Calculated properties

Sc4RhCu2Ga in R-3m, no. 166 / r2SCAN / N(E) within ~0.2 eV of EF: 0.591 states/eV per atom
Hf2Zr5C3N4 in R3m, no. 160, P = 4 GPa / r2SCAN / N(E) within ~0.4 eV of EF: 0.230 states/eV per atom
Sc3BiN in Pm-3m, no. 221 / MN15-L / N(E) within ~0.2 eV of EF: 0.785 states/eV per atom
WPt5 in P4/mmm, no. 123, P = 16 GPa / PET-OMat-S (machine-learned potential) / V/N: 14.7 Å^3/atom
A7 P in R-3m, no. 166, +1% strain applied along the [1-100] axis / LDA / calculated band gap Eg: 0.00 eV [experiment: unstrained P (black phosphorus (orthorhombic layered), Cmce): band gap = 0.29 eV (2 K, photoluminescence)]
ilmenite-type ZnSiO3, +2.4% strain applied along the [0001] axis / HSE06 / calculated lowest direct bandgap: 5.826 eV / strain energy: 4.342 meV atom⁻¹ / uniaxial normal stress (compression negative): 6.526 GPa
C8H32N4O16P4 in I-4, at 1 GPa / r2SCAN+D3(BJ) / unit cell dimension c: 9.940 Å / mass per unit volume: 1.778 g/cm^3 / average nearest-neighbor distance: 1.169 Å / d_min(N–first shell): 1.033 Å / largest N–ligand distance in the first coordination shell: 1.042 Å / relative volume change: -4.986 % [experiment: C8H32N4O16P4 (I-4) at ambient pressure: a = 10.746, c = 10.071 Å (diffraction structure refinement)]
Zn3SbI3 in Pm, no. 6 / SG4 / electron effective mass m*: 0.16 m0